BaTaNbO₆ [Cm, #8] (uniaxial strain ∥ [001]: +1.5%) was studied in RS-DDH, where its theoretical minimum direct energy gap equals 6.197 eV.
ordered In₀.₅Ga₀.₅P [P3m1, #156] (at a pressure of 1 GPa) was studied in HSE06@PBE, where its theoretical minimum direct energy gap equals 1.472 eV. Experimentally, In0.5Ga0.5P (alloy, F-43m) at ambient pressure has a band gap of 1.9 eV (295 K).
ordered Cd₀.₅Hg₀.₂₅Mg₀.₂₅S [R3m, #160] was studied in hybrid DFT (HSE06), where its theoretical minimum direct energy gap equals 1.758 eV and its hole eff. mass (directional harmonic avg.) equals 0.398 m_e.
Within PBE0-1/3, GaAl₂As₃ [P3m1, #156] (biaxially strained by +2% in the (101̄0) plane, cell otherwise fixed) is found to have a theoretical minimum direct energy gap of 2.921 eV.
HfTiSi2O8 [C222] (-2.25% uniaxial strain along [010], other dimensions held) was studied in DFT-PBEsol, where its theoretical minimum direct energy gap equals 2.510 eV.
Within hybrid DFT (HSE06), tetragonal BaO₂ (biaxially strained by -4.5% in the (110) plane, cell otherwise fixed) is found to have a theoretical minimum direct energy gap of 3.722 eV, an energy relative to the unstrained structure of 46.18 meV/atom and an average in-plane normal stress (+ tensile, − compressive) of -11.05 GPa.
Within hybrid DFT (HSE06), Sr₄S₃O [C2/m, #12] is found to have a theoretical minimum direct energy gap of 3.461 eV.
Within DFT-PBEsol, As2O3 [Fdd2] is found to have a theoretical minimum direct energy gap of 3.876 eV. Experiment gives As2O3 (monoclinic, P21/c) a band gap of 4.0 eV.
Within BEEF-vdW, ZrSn₂Se₆ [C2/m, #12] (using the ZrSn₂S₆ cell parameters) (remark: doubtful: the gap is so narrow that the bands may be crossed or inverted) is found to have a theoretical minimum direct energy gap of 0.498 eV.
zincblende MgSe was studied in hybrid DFT (HSE06), where its theoretical minimum direct energy gap equals 3.638 eV. Experiment gives MgSe (F-43m) a band gap of 4.05 eV (zinc blende, 300 K).
Within N12-SX, CaMg₂NP [P4/mmm, #123] is found to have a theoretical minimum direct energy gap of 1.013 eV.
Within LMBJ, Ga₂BP₃ [P3m1, #156] ((0001)-plane biaxial strain: -2.25%) is found to have a theoretical minimum direct energy gap of 1.749 eV.
Within hybrid DFT (HSE06), Sc3GaN4 [Pmmn] (on the lattice of Sc3InN4) is found to have a theoretical minimum direct energy gap of 1.565 eV.
Ba₂AlTaO₆ [Fm3̄m, #225] (uniaxial strain ∥ [001]: +0.5%) was studied in DFT (r2SCAN), where its theoretical minimum direct energy gap equals 4.060 eV.
ordered Cs₀.₅Rb₁.₅Te [P4̄m2, #115] was studied in vdW-DF, where its theoretical minimum direct energy gap equals 1.765 eV.
Within DFT (LDA), Ti₂Sn₃S₇Se₃ [P3m1, #156] (uniaxial strain ∥ [112̄0]: +0.75%) (remark: doubtful: the gap is so narrow that the bands may be crossed or inverted) is found to have a theoretical minimum direct energy gap of 0.241 eV.